Within revPBE+D3(BJ), a two-dimensional (2D) nanosheet of ordered AlSe0.5S0.5 (remark: doubtful) is found to have an ionization energy of 6.02 eV.
Within PBE, Al2Cu4Pt in #160 is found to have a DOS within ~0.2 eV of EF of 0.333 states/eV per atom.
Within BLYP, Cr2BiYO6 in #146 (+3.6% equibiaxial strain in (0001)) is found to have a net magnetic moment μ of 0.60 μ_B/atom.
L12-ordered CuAu3 (uniaxial [001] strain of +1%) was studied in r2SCAN, where its cell volume per atom equals 16.2 Å3/atom. In the lab, unstrained CuAu3 (Pm-3m) shows a volume of 15.76 Å³/atom (diffraction).
Hf4Bi2NaKO12 in #25 (-1% equibiaxial strain in (100)) was studied in PBEsol, where its longest center-to-vertex distance in the O coordination polyhedron equals 2.190 Å and its strain perpendicular to the (100) plane equals 0.806 %.
Within LDA, W4S5Se3 in Pm (remark: doubtful) is found to have an electron effective mass of 0.50 m₀.
Within PBEsol, Ni3PtSiGe3 in #6 is found to have a DOS within ~0.2 eV of EF of 0.315 states/eV per atom.
delafossite-type TaCuN2 (uniaxial [1-100] strain of -2%) was studied in r2SCAN, where its cell volume per atom equals 12.3 Å3/atom. In experiments on unstrained TaCuN2 (R-3m), the volume is 12.38 Å³/atom (293 K, diffraction).
Within MS2, 1T-TiTe2 in P-3m1 is found to have a DOS within ~0.2 eV of EF of 0.414 states/eV per atom and an avg. Fermi velocity vF of 4.899 10⁵ m/s.
InSc2YN4 in #1 was studied in PBEsol, where its electron effective mass equals 0.28 m₀.
ordered ZnS0.5Se0.5 in #156 was studied in Stillinger-Weber (force field), where its cell volume per atom equals 21.3 Å3/atom.
Co2NF in #160 was studied in LDA, where its DOS within ~0.2 eV of EF equals 0.686 states/eV per atom, its avg. Fermi velocity vF equals 1.533 10⁵ m/s, its spin polarisation near the Fermi level equals -32.04 % and its largest local magnetic moment (spin contribution) equals 1.721 Bohr magnetons.
ordered In0.5Al0.5N in #156 (uniaxial [0001] strain of -1.5%) was studied in PBE, where its E_strain equals 2.424 meV per atom and its σ_uniaxial (tensile > 0) equals -3.625 GPa.
ordered Hf0.5Ti0.5O2 in #119 (+0.8% equibiaxial strain in (001)) was studied in GW (G0W0 from PBE), where its calculated direct gap Eg,dir equals 4.314 eV.
A two-dimensional (2D) nanosheet of Ga2AlSb3Se9 was studied in HSE06, where its calculated direct gap Eg,dir equals 1.297 eV.
Within PW91, GeSc2Te4 in #66 (remark: doubtful: it includes the strain energy of another functional's geometry) is found to have a formation energy of -0.80 eV atom⁻¹.